First-principles data

PBE gives MoWS4 (P21/c) (at 5 GPa) a cell length a of 5.869 Å, a b lattice parameter of 5.869 Å, a lattice parameter c of 5.859 Å, a ρ of 6.717 g cm⁻³, a mean nearest-neighbour (NN) spacing of 2.393 Å and a ⟨d_NN⟩ (Mo site, 6-fold coordination) of 2.425 Å. rev-vdW-DF2 gives BiRuO3 (P4mm) a cell length a of 4.067 Å, a lattice parameter c of 3.881 Å, a ρ of 9.264 g cm⁻³, a mean nearest-neighbour (NN) spacing of 2.073 Å, a minimum distance from Ru to its nearest neighbors of 1.932 Å and a first-shell Ru bond distance (max.) of 2.056 Å. PBEsol predicts that SSb2 (Cmce) (pressurized to 6 GPa) has a cell length a of 3.662 Å, a b lattice parameter of 13.43 Å, a lattice parameter c of 10.84 Å, a ρ of 6.866 g cm⁻³, a mean nearest-neighbour (NN) spacing of 2.650 Å and a minimum distance from Sb to its nearest neighbors of 2.547 Å. PBEsol gives an isolated sheet of antimony(III) telluride a cell length a of 4.222 Å, a b lattice parameter of 10.43 Å, a mean nearest-neighbour (NN) spacing of 2.903 Å and a thickness t measured between outermost atomic centres of 6.483 Å. PBEsol predicts that the chromium iron ruthenium nitride Cr2FeRuN (P4/mmm) has a cell length a of 3.765 Å, a lattice parameter c of 3.669 Å, a ρ of 8.778 g cm⁻³, a mean nearest-neighbour (NN) spacing of 2.012 Å, a minimum distance from N to its nearest neighbors of 1.834 Å and a first-shell N bond distance (max.) of 1.882 Å. PBEsol predicts that intermetallic TaNbW2 (F-43m) (pressurized to 3 GPa) has a cell length a of 6.387 Å, a ρ of 16.36 g cm⁻³, a mean nearest-neighbour (NN) spacing of 2.765 Å, a minimum distance from Nb to its nearest neighbors of 2.765 Å, a first-shell Nb bond distance (max.) of 2.765 Å and a relative volume variation of -1.124 %. PBEsol gives MoO3S6W2 (Cmmm) a cell length a of 9.109 Å, a b lattice parameter of 15.78 Å, a lattice parameter c of 3.771 Å, a ρ of 4.314 g cm⁻³, a mean nearest-neighbour (NN) spacing of 2.113 Å and a minimum distance from O to its nearest neighbors of 1.885 Å. PBEsol predicts that CGeSi2 (Cm) ((001) plane strained biaxially by -2%) has a cell length a of 12.67 Å, a b lattice parameter of 3.373 Å, a lattice parameter c of 8.589 Å, a ρ of 3.982 g cm⁻³, a mean nearest-neighbour (NN) spacing of 2.021 Å and a minimum distance from Ge to its nearest neighbors of 2.268 Å. PBE+D3(BJ) gives GaInSSe (P-6m2) ((0001) plane strained biaxially by -0.75%) a cell length a of 3.780 Å, a lattice parameter c of 16.19 Å, a ρ of 4.900 g cm⁻³, a mean nearest-neighbour (NN) spacing of 2.502 Å, a minimum distance from In to its nearest neighbors of 2.606 Å and a first-shell In bond distance (max.) of 2.777 Å. r2SCAN gives the hafnium tungsten nitride HfWN2 (P-6m2) (pressurized to 4 GPa) a cell length a of 2.930 Å, a lattice parameter c of 5.758 Å, a ρ of 15.14 g cm⁻³ and a mean nearest-neighbour (NN) spacing of 2.176 Å. PBE predicts that Ba4Br6O (P63mc) has a cell length a of 10.51 Å, a lattice parameter c of 8.077 Å, a ρ of 4.490 g cm⁻³, a mean nearest-neighbour (NN) spacing of 2.995 Å, a minimum distance from O to its nearest neighbors of 2.567 Å and a first-shell O bond distance (max.) of 2.570 Å. When it is measured, a = 10.301 Å (single crystal, 173 K, single-crystal X-ray diffraction). PBE gives C2Ge2HfSi3 (P3m1) (pressurized to 12 GPa) a cell length a of 3.102 Å, a ρ of 6.389 g cm⁻³, a mean nearest-neighbour (NN) spacing of 2.075 Å, a minimum distance from Hf to its nearest neighbors of 2.199 Å, a first-shell Hf bond distance (max.) of 2.199 Å and a relative volume variation of -8.365 %. PBE+D3(BJ) gives GaSbSe2Te (Cm) ((100) plane strained biaxially by -0.5%) a cell length a of 19.00 Å, a b lattice parameter of 3.914 Å, a lattice parameter c of 6.879 Å, a ρ of 6.234 g cm⁻³, a mean nearest-neighbour (NN) spacing of 2.738 Å and a minimum distance from Se to its nearest neighbors of 2.573 Å. PBEsol gives the iron cobalt boride FeCoB2 (P21/m) (+4.5% [001] uniaxial strain) a cell length a of 3.893 Å, a b lattice parameter of 2.948 Å, a lattice parameter c of 5.440 Å, a ρ of 7.255 g cm⁻³, a mean nearest-neighbour (NN) spacing of 1.945 Å and a minimum distance from Co to its nearest neighbors of 2.099 Å. PBE gives the barium tin titanium oxide Ba2SnTiO6 (P4/mmm) ((001) plane strained biaxially by +4.5%) a cell length a of 6.064 Å, a lattice parameter c of 4.014 Å, a ρ of 6.043 g cm⁻³, a mean nearest-neighbour (NN) spacing of 2.224 Å, a minimum distance from Ti to its nearest neighbors of 2.007 Å and a first-shell Ti bond distance (max.) of 2.083 Å. PBE+D3(BJ) predicts that BiSb3Te6 (R3m) has a cell length a of 4.300 Å, a lattice parameter c of 59.93 Å, a ρ of 6.954 g cm⁻³, a mean nearest-neighbour (NN) spacing of 3.049 Å, a minimum distance from Bi to its nearest neighbors of 3.060 Å and a first-shell Bi bond distance (max.) of 3.230 Å. PBEsol gives an isolated sheet of copper tin oxide CuSnO2 a cell length a of 3.782 Å, a mean nearest-neighbour (NN) spacing of 1.998 Å and a thickness t measured between outermost atomic centres of 1.517 Å. PBEsol gives Hf2ZrTiO8 (Pm) a cell length a of 5.336 Å, a b lattice parameter of 3.401 Å, a lattice parameter c of 7.575 Å, a ρ of 7.785 g cm⁻³, a mean nearest-neighbour (NN) spacing of 2.019 Å and an interaxial angle β in the conventional cell of 104.5 deg. PBE predicts that the vanadium platinum carbide V3Pt5C2 (P4/mbm) has a cell length a of 9.939 Å and a lattice parameter c of 2.746 Å. PBE gives the barium iron nickel phosphide BaFe3Ni6P5 (P63/mmc) a cell length a of 6.732 Å and a lattice parameter c of 10.05 Å. PBEsol predicts that B2Ba2CaO6 (C2/m) has a cell length a of 9.654 Å, a b lattice parameter of 5.424 Å, a lattice parameter c of 6.602 Å, a ρ of 4.784 g cm⁻³, a mean nearest-neighbour (NN) spacing of 1.721 Å and an interaxial angle β in the conventional cell of 119.8 deg. As measured, B2Ba2CaO6 (C2/m) has a = 9.636, b = 5.432, c = 6.635 Å (crystal structure determination by diffraction, on the paper's own axes). PBE gives intermetallic LiEr4Fe (F-43m) a cell length a of 13.35 Å. PBE predicts that intermetallic Mg17La2 (P63/mmc) ((11-20) plane strained biaxially by -1%) has a cell length a of 10.29 Å, a lattice parameter c of 10.05 Å, a ρ of 2.470 g cm⁻³, a mean nearest-neighbour (NN) spacing of 3.031 Å, a minimum distance from La to its nearest neighbors of 3.517 Å and a first-shell La bond distance (max.) of 4.000 Å. Measurements on unstrained Mg17La2 (hexagonal, P63/mmc) find a = 10.36, c = 10.24 Å. r2SCAN gives the titanium iridium niobium oxide TiIr2NbO8 (Cmmm) (pressurized to 4 GPa) a cell length a of 6.467 Å, a b lattice parameter of 6.485 Å, a lattice parameter c of 6.213 Å, a ρ of 8.325 g cm⁻³, a mean nearest-neighbour (NN) spacing of 1.979 Å and a minimum distance from Ti to its nearest neighbors of 1.953 Å.